Task: estimate the HSE06 result for Cu2ZnSnS4 (copper zinc tin sulphide) [I-42m].
Answer: volume per atom 20.2 Å^3/atom
In the lab, Cu2ZnSnS4 (I-4) shows a volume of 20.02 Å³/atom (293 K, diffraction).

Task: estimate the TM result for Sc3CoAl3Si2 [P-62m].
Answer: volume per atom 16.2 Å^3/atom